Computed values

AlN, neutral interstitial O (O(i)), 36-atom cell, Al-rich growth conditions by SevenNet-0 (machine-learned potential) => formation energy 1.45 eV
Ni2B (100) surface (No. 140), t_film = 4.9 Å by DFT-PBEsol => density of states within about 0.2 eV of the Fermi level 0.609 states/eV per atom
PtNiSi2 (No. 31) by PET-OMat-S (machine-learned potential) => formation energy -0.55 eV per atom
L11 NiCu (11-20) surface, t_film = 6.3 Å by DFT-PBE => surface energy 1.98 J/m²
Co3NiSi8 (No. 65), neutral antisite Co on the Si sublattice (Co(Si)) (next to 2 Co and 2 Ni), supercell size: 24 atoms, reference: pure elements by DFT (r2SCAN) (remark: doubtful: it includes the strain energy of another functional's geometry) => formation energy 1.29 eV
GeBi2Te4 (No. 160) by rVV10 => bulk modulus 34 GPa
W2MoS4Se2 (No. 8), atomically thin sheet, 1 ML by PBE+D3(BJ) => computed band gap 1.75 eV
RuS2 (100) surface (No. 58), t_film = 11.3 Å by DFT-PBEsol => mean distance to the nearest neighbour 2.219 Å, distance between the film's outermost nuclei 10.67 Å, shortest distance between two atoms 2.105 Å
NbSe2 (No. 194), atomically thin sheet, 2-layer by PBE+D3(BJ) => work function 5.54 eV [expt.: NbSe2 (P63/mmc): work function 5.9 eV]
Hf4Zr6AlVN12 (C2) by DFT-PBEsol (remark: doubtful) => largest spin moment on one atom 1.027 μB
wurtzite ZnSe (P63mc), (10-10) surface, 10.5 Å film by HSE06@PBE => computed smallest direct gap 2.693 eV [expt.: bulk ZnSe (wurtzite, P63mc): band gap 2.8 eV (0 K, direct)]
Ca2Zn2S3Se (P3m1) by DFT-PBE => volume 26.3 Å³ per atom
ordered Mg0.5Zn0.5Se0.25Te0.75 (No. 25) by DFT-PBE => density 4.408 g/cm³, mean distance to the nearest neighbour 2.631 Å, lattice constant a 4.385 Å, lattice constant b 8.824 Å, lattice constant c 6.241 Å, mean distance from Mg to its 4 nearest neighbours 2.747 Å
NaCl-type SnAs (110) surface, t_film = 10.1 Å by DFT-PBE (remark: doubtful: it includes the strain energy of another functional's geometry) => surface energy 0.52 J/m²
PtAu (No. 166), neutral missing Au atom (v(Au)), 32-atom supercell by DFT (LDA) => density of states within about 0.4 eV of the Fermi level 0.761 states/eV per atom
TeSe5 (No. 1), neutral antisite Se on the Te sublattice (Se(Te)), 30-atom cell, Te-rich growth conditions by MACE-MPA-0 (machine-learned potential) (remark: doubtful: it relaxed to a cell whose proportions differ from the given one's by over 8%) => formation energy 0.03 eV
TiW4 (No. 12) by PW91 => volume 16.2 Å³ per atom
Li6AgZn (No. 166), neutral antisite Li on the Ag sublattice (Li(Ag)), 32-atom supercell by DFT-PBE => density of states within about 0.4 eV of the Fermi level 0.421 states/eV per atom
ordered Hg0.4Mg0.6S0.8Se0.2 (11-20) surface (No. 160), t_film = 8.2 Å by DFT-PBEsol => surface energy 0.40 J/m²
Ge2MnTe4 (No. 160), atomically thin sheet, 2-layer by rev-vdW-DF2 => mean distance to the nearest neighbour 2.753 Å, height between the outermost atoms 24.02 Å, mean spacing of the layers 13.45 Å
ordered Mg0.25Zn0.75GeO3 (No. 5) by SevenNet-l3i5 (machine-learned potential) => volume 12.3 Å³ per atom
delafossite CuInO2 (R-3m), (10-10) surface, 3.9 Å film by DFT-PBE => work function 5.53 eV
YScInN3 (I4mm), neutral Sc vacancy, 30-atom cell, from the pure elements by AM05 (remark: doubtful: it includes the strain energy of another functional's geometry) => formation energy 8.72 eV
Ba2CuO2Se (No. 123), neutral Ba self-interstitial (Ba(i)), supercell size: 24 atoms, reference: pure elements by DFT-PBE (remark: doubtful) => formation energy 0.95 eV
NiSeS (001) surface (No. 14), t_film = 5.7 Å by DFT-PBEsol => mean distance to the nearest neighbour 2.269 Å, distance between the film's outermost nuclei 4.513 Å, shortest distance between two atoms 2.177 Å
AlB2N3 (100) surface (No. 44), t_film = 5.5 Å by LAK => ionization potential 6.02 eV
Mg3ZnO4 (Pm-3m), neutral Mg vacancy, 32-atom cell, from the pure elements by SevenNet-l3i5+D3(BJ) (machine-learned potential) => formation energy 7.46 eV
ordered SnS1.25Se0.5Te0.25 (No. 8) by PET-MAD-S 1.6 (machine-learned potential) => volume 25.6 Å³ per atom
PbSO3 (No. 11) by MACE-MPA-0 (machine-learned potential) => volume 15.8 Å³ per atom [expt.: volume 14.77 Å³/atom (diffraction)]
InGaAs2 (R3m), (11-20) surface, 4.2 Å film by DFT-PBE => ionization potential 5.18 eV
K4Br3Cl (Im-3m) by DFT (r2SCAN) => static dielectric constant 9.1
Cs2HfF6 (No. 147), neutral missing Cs atom (v(Cs)), 27-atom supercell by revPBE => net spin moment of the cell 1 μB, largest spin moment on one atom 0.076 μB